Computed values

compound; symmetry; system; functional; remark; result; experiment
Al3Au2IrHf3; P-62m; pressurized to 12 GPa; SCAN+rVV10; -; DOS within ~0.2 eV of E_F 0.385 states/eV per atom; -
KH; Fm-3m; -; GGA-PBEsol; -; incompressibility 15 GPa; bulk modulus 15.6 GPa (powder, high-pressure X-ray diffraction)
NiFeCaSi2; I-4m2; (001)-plane biaxial strain: -1%; r²SCAN-L; -; atomic volume 14.8 Å^3/atom; -
AlGaN2; P3m1; +2.4% uniaxial strain along [0001]; GGA-PBEsol; -; "cell length a 3.133 Å; lattice constant c 5.218 Å; crystal density 4.670 g/cm3; ⟨d_NN⟩ 1.920 Å; min. N–1NN distance 1.909 Å; maximum distance from N to its first-shell neighbors 1.985 Å"; -
CoSe; I4/m; -; HSE12; -; theoretical electronic band gap 0.00 eV; -
Y2AsSb; P3m1; pressurized to 6 GPa; r²SCAN+rVV10; -; theoretical electronic band gap 0.00 eV; -
Al3Rh4Sc; R-3m; in the unit cell of ScRh4Ga3; GGA-PBEsol; -; "elastic constant C33 328.1 GPa; elastic constant C44 91.39 GPa; ν_H 0.284; isotropic aggregate V_P 6.267 km s⁻¹; S-wave velocity of the polycrystalline material 3.442 km s⁻¹; elastic Debye temperature θ_D 474.4 K"; -
ScLaMg6; P4/mmm; -; PET-OMAD-S (machine-learned potential); -; E_f -0.03 eV atom⁻¹; -
HfNb2Si2C5; R3m; -3% biaxial strain in the (0001) plane; r2SCAN meta-GGA; -; perpendicular strain ε_⊥ along the (0001) normal 1.956 %; -
Tl3AsO4; P-43n; -; SevenNet-0 (machine-learned potential); -; atomic volume 21.5 Å^3/atom; -
Sn2HgZn2Se5; R3m; -; r2SCAN meta-GGA; -; "crystal density 5.452 g/cm3; ⟨d_NN⟩ 2.590 Å; cell length a 4.050 Å; lattice constant c 62.00 Å; mean Sn-site bond distance (CN = 4) 2.994 Å"; -
CrMnCu6; P4/mmm; -; PET-OMat-S (machine-learned potential); not the ground state; "elastic constant C44 66.97 GPa; ν_H 0.342; isotropic aggregate V_P 4.598 km s⁻¹; S-wave velocity of the polycrystalline material 2.253 km s⁻¹; elastic Debye temperature θ_D 323.7 K"; -
β-As2Te3; -; -; SCAN+rVV10; -; atomic volume 27.7 Å^3/atom; As2Te3 (C2/m): volume 28.47 Å³/atom (diffraction)
ZnCu4Hf; F-43m; -1% uniaxial deformation along [110]; GGA-PBEsol; -; "DOS within ~0.2 eV of E_F 0.195 states/eV per atom; E_strain 0.862 meV atom⁻¹; uniaxial stress σ (positive in tension) -2.023 GPa"; -
Al6NP4As; P3m1; -; HSEsol; -; theoretical electronic band gap 0.98 eV; -
CdNi8; I4/mmm; -; GGA-PBEsol; -; incompressibility 200 GPa; -
orthorhombic GeTe; -; pressurized to 1 GPa; HSE06 hybrid DFT; doubtful: the cell's symmetry or starting geometry may have kept it from a lower structure; theoretical electronic band gap 0.34 eV; GeTe (R3m) at ambient pressure: optical gap 0.8 eV (crystalline, approximate absorption edge, probably Burstein-shifted above the true gap)
D022 Pd3Nb; I4/mmm; (110)-plane biaxial strain: +1.5%; PET-OMAD-S (machine-learned potential); -; "E_strain 7.228 meV atom⁻¹; average in-plane stress (σ_xx + σ_yy)/2 (tensile > 0) 5.076 GPa"; -
Ti2Sr2O5; P4/mmm; -; vdW-DF3-opt2; -; theoretical electronic band gap 0.00 eV; -
In5AlN3Sb3; Amm2; -; MACE-MPA-0 (machine-learned potential); -; lowest zone-centre optic mode frequency (negative when imaginary) -216.8 cm⁻¹; -
In4N2AsSb; P-4m2; +1% uniaxial deformation along [100]; r2SCAN meta-GGA; -; "lattice constant c 11.61 Å; crystal density 6.253 g/cm3; ⟨d_NN⟩ 2.361 Å; min. As–1NN distance 2.576 Å; maximum distance from As to its first-shell neighbors 2.578 Å; average transverse strain -0.407 %"; -
MoZnF6; R-3; -; N12; doubtful: the gap is so narrow that the bands may be crossed or inverted; theoretical electronic band gap 0.06 eV; -
CdSn3S3Te; R3m; -; PET-OMat-S (machine-learned potential); -; lowest zone-centre optic mode frequency (negative when imaginary) 36.81 cm⁻¹; -
Zn3Pb2S2Se3; Imm2; -; GGA-PBEsol; -; E_f -0.50 eV atom⁻¹; -